Calculated properties

Q: What does rev-vdW-DF2 give for Nb2WS4Te2 in P3m1?
A: The calculated band-gap energy is 0.00 eV.

Q: What does N12-SX give for Rb2LaInO4 in P2/m?
A: The calculated band-gap energy is 3.49 eV.

Task: estimate the rVV10 result for perfluoropentacene in P2_1/c, No. 14 ((010) in-plane biaxial strain of -3%).
Answer: calculated band-gap energy 0.59 eV
In the lab, C22F14 (P21/c) shows an optical gap of 1.78 eV (film, spectroscopic ellipsometry).

Q: What does PBEsol give for NaPdAu3C6N6 in P312 (at 8 GPa)?
A: The calculated band-gap energy is 0.00 eV.

Task: estimate the LDA result for BaCuAlH6 in F-43m, No. 216.
Answer: calculated band-gap energy 0.00 eV

Task: estimate the PBEsol result for HfPdSi in Pnma, No. 62 ((001) in-plane biaxial strain of +3%).
Answer: calculated band-gap energy 0.00 eV

Q: What does PBEsol give for rhombohedral BiAlO3 in R3c, No. 161 ((11-20) in-plane biaxial strain of -1%)?
A: The calculated band-gap energy is 2.67 eV.

Q: What does HSE06 give for Cd2GeSiN4 in I-42m, No. 121 ((001) in-plane biaxial strain of +1.5%)?
A: The calculated band-gap energy is 1.63 eV.

Task: estimate the r²SCAN result for MgCdHg2Se4 in P3m1 (remark: doubtful: the gap is so narrow that the bands may be crossed or inverted).
Answer: calculated band-gap energy 0.13 eV

Q: What does GLLB-SC give for cesium dichlorobromide in P6_3/mmc, No. 194 ((0001) in-plane biaxial strain of +3%)?
A: The calculated band-gap energy is 4.76 eV.

Q: What does HSE06 give for HfZrAsP in P-6m2, No. 187?
A: The calculated band-gap energy is 0.00 eV.

Q: What does PBEsol give for Sr2Pd3Sb4 in P-4m2, No. 115 (at the lattice parameters of Sr2Ni3Sb4)?
A: The calculated band-gap energy is 0.00 eV.